## L12 NiPt3
LDA results
bulk modulus: 295 GPa

## ordered In0.5Ga0.5N (#156), ε_[11-20] = -0.5%, uniaxial
MACE-MPA-0 (machine-learned potential) results
remark: without LO-TO splitting
highest zone-center phonon: 635 cm⁻¹

## cubic SrTiO3, under 6 GPa pressure
PBEsol results
mean electronic relative permittivity: 6.329
observed: SrTiO3 (Pm-3m) at ambient pressure: electronic permittivity = 6.2 (square of refractive index)

## diamond cubic Sn
PBE results
remark: without LO-TO splitting
highest zone-center phonon: 176 cm⁻¹
observed: Sn (alpha (diamond cubic), Fd-3m): highest zone-centre phonon = 196.7 cm⁻¹ (film, 300 K, Raman mapping)